Calculated properties

According to HSE06, the P(Se) defect (site 1 of 2) in Nb2MoSe2Te4 (space group P3m1) (1 in 8) (remark: doubtful: the cells may differ in a second way, such as a distortion that only some of them made, so their differences needn't come from the stated change) has a mean density of states in a window of roughly ±0.4 eV centred on EF of 0.476 states/eV per atom. According to HSE06, the C(N) defect in In3NAsSb (space group Imm2) (1 in 5) has a mean density of states in a window of roughly ±0.4 eV centred on EF of 0.145 states/eV per atom. At the mBEEF level, Ca2PtSi (space group R3m) shows a mean density of states in a window of roughly ±0.4 eV centred on EF of 0.620 states/eV per atom. According to HSE06, a neutral C vacancy (next to 1 Nb, 4 Ta and 1 Ti) in TiTa2NbC4 (space group P4/mmm) (32-atom cell) has a mean density of states in a window of roughly ±0.4 eV centred on EF of 0.269 states/eV per atom. According to HSEsol, Fe2Pt6Ni (space group Fmmm) has a mean density of states in a window of roughly ±0.4 eV centred on EF of 0.334 states/eV per atom, a spin polarization near the Fermi level of -23.16 % and a max. atomic spin moment ms of 3.696 Bohr magnetons. According to HSE03, W substituting for V in VIr3 (space group Pm-3m) (1 in 8) has a mean density of states in a window of roughly ±0.4 eV centred on EF of 0.404 states/eV per atom. According to r2SCAN, Fe11Si5 (space group Pm-3m) has a mean density of states in a window of roughly ±0.4 eV centred on EF of 0.706 states/eV per atom, a spin polarization near the Fermi level of -7.48 % and a max. atomic spin moment ms of 2.773 Bohr magnetons. According to AM05, C substituting for N (site 2 of 4) in Ga5N4As (space group R3m) (1 in 16) has a mean density of states in a window of roughly ±0.4 eV centred on EF of 0.070 states/eV per atom. According to HSE06, the neutral O(i) defect in TaCr3Al2C2 (space group P3m1) (32-atom cell) (remark: doubtful: the average over energy may be far from the value at the Fermi level itself, and can even change the other way) has a mean density of states in a window of roughly ±0.4 eV centred on EF of 0.353 states/eV per atom. At the N12 level, the neutral H(i) defect in Ca3Mg2Ga4 (space group C2/m) (27-atom cell) shows a mean density of states in a window of roughly ±0.4 eV centred on EF of 0.456 states/eV per atom. According to r2SCAN+D3(BJ)-ATM+SOC, the neutral Pt(Hf) defect in Hf2TiPt9 (space group P4/mmm) (48-atom cell) has a mean density of states in a window of roughly ±0.4 eV centred on EF of 0.398 states/eV per atom. According to r2SCAN, MgYCo4 (space group F-43m) has a mean density of states in a window of roughly ±0.4 eV centred on EF of 0.907 states/eV per atom, a spin polarization near the Fermi level of -59.25 % and a max. atomic spin moment ms of 1.650 Bohr magnetons. When it is measured, the ordered moment is 1 μB (for Co, spontaneous magnetization per Co atom). According to GAM, Y4HfC5 (space group I4/m) has a mean density of states in a window of roughly ±0.4 eV centred on EF of 0.683 states/eV per atom. At the PBEsol level, the Al(W) defect in W (space group Im-3m) (1 in 32) shows a mean density of states in a window of roughly ±0.4 eV centred on EF of 0.428 states/eV per atom. At the PBEsol level, a neutral Pd-on-Mg antisite in MgZrPd (space group P31m) (27-atom cell) shows a mean density of states in a window of roughly ±0.4 eV centred on EF of 0.837 states/eV per atom. At the HSE06 level, C substituting for O (next to 2 Cu) in Sr2CuO3 (space group Immm) (16.7% C) shows a mean density of states in a window of roughly ±0.4 eV centred on EF of 0.062 states/eV per atom.